Formula  Symmetry  System  Method  Remark  Result  experimental value
Cu5Pt  C2/m  -  EAM (force field)  -  bulk modulus 151 GPa  -
wurtzite zinc(II) selenide  -  -  PBE0  -  calculated band gap 2.70 eV  band gap = 2.83 eV (wurtzite)
GaInBi2O6  P-6m2  -  MACE-MPA-0 (machine-learned potential)  -  elastic constant C44 69.71 GPa; Poisson's ratio (Hill average) 0.350; longitudinal speed of sound in a polycrystal 4.964 km/s; transverse speed of sound in a polycrystal 2.384 km/s; elastic Debye temperature 325.6 K  -
Ga4YCsH4  P2/m  -  PET-OMat-S (machine-learned potential)  -  volume 16.8 Å³/atom  -
TiSeS  P-3m1  -  PBE+D3(BJ)  -  density of states within about 0.2 eV of the Fermi level 0.275 states/eV per atom; shear modulus (Hill average) 33.85 GPa; Young's modulus (Hill average) 81.29 GPa; elastic constant C11 131.6 GPa; elastic constant C12 26.40 GPa; elastic constant C13 14.79 GPa  -
AlGa5Sb6  C222  (001) in-plane biaxial strain of -1.5%  DFT-PBE  -  energy relative to the unstrained cell 3.519 meV/atom; mean in-plane stress, positive in tension -1.218 GPa  -
CsMnI3  P63/mmc  +3% biaxial strain in the (0001) plane  DFT-PBEsol  -  net moment 0.00 μB/atom  -
LiTaO3 (lithium tantalate)  Cmcm  -  DFT-PBEsol  -  volume 13.9 Å³/atom  LiTaO3 (R3c): volume = 10.57 Å³/atom (293 K, diffraction)
Ge3Pb2C3  P3m1  -  PET-OMat-S (machine-learned potential)  without LO-TO splitting  top optical phonon 813 cm-1  -
Ni5Ge3  C2/c  +2% uniaxial strain along [001], other dimensions held  PET-OMAD-S (machine-learned potential)  -  energy relative to the unstrained cell 3.360 meV/atom; uniaxial stress, positive in tension 4.460 GPa  -
Al6N5P  Cm  (001) in-plane biaxial strain of -3%  DFT-r2SCAN  doubtful  hole mass (harmonic mean over directions) 0.365 m_e  -
TaTiC2  P4/mmm  using the ZrTaC2 cell parameters  PET-MAD-S 1.6 (machine-learned potential)  without LO-TO splitting  top optical phonon 488 cm-1  -
Ca2MgZnN2I2  Cmm2  on the lattice of Ca2MgCdN2I2  DFT-PBEsol  -  mean distance to the nearest neighbour 2.309 Å; mean distance from the Zn site to its 2 nearest neighbours 1.933 Å  -
SnPbCs4Se6  Cm  (001) in-plane biaxial strain of +3%  DFT-PBE  -  lattice constant a 15.77 Å; lattice constant b 7.882 Å; lattice constant c 10.91 Å; density 4.069 g/cm³; mean distance to the nearest neighbour 2.951 Å; shortest distance from Cs to its first shell of neighbours 3.663 Å  -
SnPbK2Br6  P4/mmm  at 2 GPa  PET-OMAD-S (machine-learned potential)  -  volume 35.9 Å³/atom  -
Ni3Cu3FeMn  P-4m2  -  DFT-PBEsol  -  net moment 1.06 μB/atom  -
Re4Ag  I4/mmm  -  DFT (LDA)  -  density of states within about 0.2 eV of the Fermi level 1.006 states/eV per atom  -
GaSc2YN4  R-3m  -  DFT-r2SCAN  -  energy of formation -1.59 eV/atom  -
CuAg  P3m1  (11-20) in-plane biaxial strain of -0.75%  DFT-PBEsol  -  density of states within about 0.2 eV of the Fermi level 0.287 states/eV per atom; mean Fermi velocity 11.13 10⁵ m/s; mean in-plane stress, positive in tension -1.212 GPa  -
Mg2PBr  R3m  -  HSE06@PBE  -  calculated smallest direct gap 1.236 eV  -
Ca2NBr (calcium nitride bromide)  R-3m  -  DFT-PBE  -  volume 20.7 Å³/atom  -
Sc4CN3  Pm-3m  -  TPSS  -  energy of formation -1.58 eV/atom  -
Ru7W3Ti3  R3m  +2.4% equibiaxial strain in (0001), other strain components zero  PET-OMat-S (machine-learned potential)  -  energy relative to the unstrained cell 26.46 meV/atom; mean in-plane stress, positive in tension 11.01 GPa  -
ZrAl2SrO6  P4/mmm  at 3 GPa  rigid-ion Morse (force field)  -  volume 10.0 Å³/atom  -